Computed values

Compound & Space group & Case & Method & Transverse speed of sound in a polycrystal [km/s] & Elastic Debye temperature [K] & experiment \\
\hline
Cd2HfSnO6 & C2/m & - & LDA & 2.647 & 387.5 & - \\
CoZnOSe & P3m1 & - & PBEsol & 1.618 & 217.7 & - \\
Cu2InAlO4 & P2/m & - & PBEsol & 3.051 & 448.8 & - \\
Y2Sc2InN5 & P1 & P1 atomic arrangement with 63% mixed pairs & MACE-MPA-0 (machine-learned potential) & 4.538 & 633.9 & - \\
InGaAlN3 & P63mc & - & r2SCAN & 3.969 & 569.1 & - \\
R8 silicon & - & - & PET-OMAD-S (machine-learned potential) & 3.963 & 505.4 & Si (Fd-3m): transverse speed of sound 5.33 km/s; Si (diamond, Fd-3m): Debye temperature 645 K (300 K) \\
CuIrAl & Pmmm & - & PBE & 2.483 & 324.6 & - \\
tetragonal WSi2 & I4/mmm & - & PBEsol & 4.488 & 618.8 & Debye temperature 715 K \\
ordered Sn0.2Si0.8C & P3m1 & - & PBEsol & 5.975 & 872.0 & - \\
C40 TaSi2 & P6222 & - & PBEsol & 4.072 & 551.0 & Debye temperature 552 K (from elastic constants by resonant ultrasound spectroscopy) \\
GaAlPSb & Pmm2 & - & LDA & 3.049 & 351.1 & - \\
Li2NbTaO6 & R-3 & R-3 atomic arrangement with 100% mixed pairs & SevenNet-l3i5 (machine-learned potential) & 2.428 & 357.4 & - \\
SnSi2C3 & P63mc & - & r2SCAN & 5.474 & 781.8 & - \\
cubic zirconium dioxide & - & - & PBEsol & 4.197 & 631.7 & ZrO2 (phase not stated): transverse speed of sound 3660 m/s (ceramic, sample density 5.70 g/cm3) \\
GaP (gallium(III) phosphide) & R-3m & - & PET-MAD-S 1.6 (machine-learned potential) & 3.507 & 424.1 & GaP (F-43m): transverse speed of sound 3.75 km/s; GaP (zincblende, F-43m): Debye temperature 450 K (0 K) \\
Ba2AlTaO6 (barium aluminum tantalate) & Fm-3m & - & PBE & 3.719 & 521.8 & - \\